{"compound": "WMoC", "space_group": "P3m1", "system": "on the lattice of HfMoC", "method": "PBE", "average DOS within approximately ±0.2 eV of the Fermi level [states/eV per atom]": 0.603, "average vF [10⁵ m/s]": 5.511}
{"compound": "Ni3Y2S2", "space_group": "R-3m", "system": "on the lattice of Ni3In2S2", "method": "r²SCAN", "average DOS within approximately ±0.2 eV of the Fermi level [states/eV per atom]": 0.380}
{"compound": "tetragonal NaMgGe", "space_group": "P4/nmm", "method": "WC", "remark": "doubtful", "average DOS within approximately ±0.2 eV of the Fermi level [states/eV per atom]": 0.459}
{"compound": "silver subfluoride (Ag2F)", "method": "PW91", "average DOS within approximately ±0.2 eV of the Fermi level [states/eV per atom]": 0.127}
{"compound": "gamma-TiAl", "space_group": "P4/mmm", "method": "LDA", "average DOS within approximately ±0.2 eV of the Fermi level [states/eV per atom]": 0.909, "average vF [10⁵ m/s]": 3.699, "polarization-averaged intraband plasma energy [eV]": 4.924, "ωp (basal plane) [eV]": 5.121, "intraband plasma frequency ωp (E ∥ c) [eV]": 4.506, "ρ0λ averaged over transport directions [10⁻¹⁶ Ω m²]": 8.594}
{"compound": "Al", "system": "+0.8% biaxial strain in the (111) plane", "method": "PBEsol", "average DOS within approximately ±0.2 eV of the Fermi level [states/eV per atom]": 0.393, "average vF [10⁵ m/s]": 14.87, "polarization-averaged intraband plasma energy [eV]": 12.47, "ωp (basal plane) [eV]": 12.52, "intraband plasma frequency ωp (E ∥ c) [eV]": 12.37, "ρ0λ averaged over transport directions [10⁻¹⁶ Ω m²]": 4.981, "observed": "unstrained Al (Fm-3m): plasma energy = 12.3 eV (Drude fit to optical data), product of resistivity and mean free path = 7.6 10⁻¹⁶ Ω m² (single crystal, by Fuchs' model, residual resistivity against thickness); unstrained Al (fcc, Fm-3m): plasma energy = 14.75 eV (optical)"}
{"compound": "tetragonal MoW2", "space_group": "I4/mmm", "system": "on the lattice of NbW2", "method": "SCAN", "average DOS within approximately ±0.2 eV of the Fermi level [states/eV per atom]": 0.473, "average vF [10⁵ m/s]": 7.528}
{"compound": "tetragonal HfZr2N3", "space_group": "I4/mmm", "method": "r²SCAN", "average DOS within approximately ±0.2 eV of the Fermi level [states/eV per atom]": 0.296}